First-principles data

[DFT (PBEsol)] HfZrO4 (space group I41/a): calculated energy band gap = 4.23 eV
[B3LYP+D3(BJ)-ATM] In4Sb3P (space group P-43m), +1.5% uniaxial strain along [110]: calculated energy band gap = 0.64 eV
[hybrid DFT (HSE06)] HfTiO4 (hafnium titanate) (space group Pc): calculated energy band gap = 4.54 eV [measured: HfTiO4 (orthorhombic, Pbcn): optical gap 3.42 eV (film, annealed, indirect allowed transition, XPS Hf:Ti 0.38:0.62, optical absorption)]
[DFT (PBEsol)] fluorite-type strontium chloride (space group Fm-3m), +0.75% shear strain between [110] and [001]: calculated energy band gap = 5.04 eV [measured: unstrained SrCl2 (Fm-3m): band gap 7.5 eV]
[GW (G0W0@PBE)] Sc2InGaN4 (space group Pmmm): calculated energy band gap = 0.78 eV
[PBE0@PBE] Sn3S4Se2 (space group P-3m1), P-3m1 order with 17% unlike pairs: calculated energy band gap = 1.87 eV
[DFT (r2SCAN)] SnSiO4 (space group P2), +0.8% biaxial strain in the (100) plane: calculated energy band gap = 2.80 eV
[GW (G0W0@LDA)] HfSnS4 (space group P-3m1), at 1 GPa: calculated energy band gap = 1.70 eV
[HSE06@PBE] calcite-type aluminum orthoborate: calculated energy band gap = 7.91 eV
[rev-vdW-DF2] PtPbCSn (space group P3m1): calculated energy band gap = 0.00 eV
[vdW-DF] HfSnSiGeO8 (space group Cm): calculated energy band gap = 2.18 eV
[DFT (r2SCAN)] YNbO4 (yttrium niobate) (space group P-4m2): calculated energy band gap = 2.08 eV [measured: YNbO4 (C2/c): optical gap 4.4 eV (at an unstated temperature, from Tauc plots of transmittance, on a single crystal)]
[PW91] LiZrPt2 (space group Fm-3m): calculated energy band gap = 0.00 eV
[DFT (PBE)] CuInTe2 (copper indium telluride) (space group I-42d), +2.25% biaxial strain in the (110) plane, other dimensions held: calculated energy band gap = 0.00 eV [measured: unstrained CuInTe2 (I-42d): band gap 1.0 eV]
[DFT (PBEsol)] Ru3Ni (space group Pmmm), +1% biaxial strain in the (001) plane: calculated energy band gap = 0.00 eV
[GLLB-SC] Ga8Se7S (space group Cm), +2.25% shear strain between [100] and [010]: calculated energy band gap = 1.59 eV